Computed values

Q: What does HSE03 give for InNi2O6Sb [R3, No. 146] (+3% biaxial strain in the (0001) plane)?
A: The calculated E_g^dir is 2.343 eV and the max. atomic spin moment m_s is 1.693 μ_B.
As measured, unstrained InNi2O6Sb (trigonal corundum-related Ni3TeO6 type, R3) has an ordered moment of 1.89 μB (for Ni, 1.7 K, neutron powder diffraction).

Q: What does HSE06 hybrid DFT give for a two-dimensional crystal of ordered Sn0.5Ge0.5Se (remark: doubtful: the k-points may have missed a band edge, or a crossing of bands)?
A: The calculated E_g^dir is 1.487 eV.

Q: What does TPSS give for AgO6SbTi2 [R3, No. 146]?
A: The calculated E_g^dir is 2.629 eV.

Q: What does HSE06 hybrid DFT give for rock salt lithium chloride (+3% biaxial strain in the (111) plane, other dimensions held)?
A: The calculated energy band gap is 7.36 eV.
In the lab, unstrained LiCl (Fm-3m) shows a band gap of 9.33 eV.

Q: What does PET-OMat-S (machine-learned potential) give for NiPd [P-6m2, No. 187]?
A: The elastic stiffness c44 is 44.49 GPa, the polycrystalline Poisson's ratio ν (Hill average) is 0.360, the longitudinal wave speed c_L in a polycrystal is 4.948 km s⁻¹, the S-wave velocity of the polycrystalline material is 2.312 km s⁻¹ and the θ_D from the mean sound velocity is 326.9 K.

Q: What does HSE03 give for hexagonal gadolinia?
A: The max. atomic spin moment m_s is 6.847 μ_B.

Task: estimate the r2SCAN meta-GGA result for Cd3Hg3S5Se [P3m1, No. 156] (-2% biaxial strain in the (0001) plane).
Answer: strain energy per atom 6.344 meV atom⁻¹ and mean in-plane stress (negative in compression) -1.833 GPa

Task: estimate the DFT (PBE) result for CoRh7Ru6 [P3m1, No. 156] (+2% biaxial strain in the (0001) plane).
Answer: V/N 14.1 Å^3/atom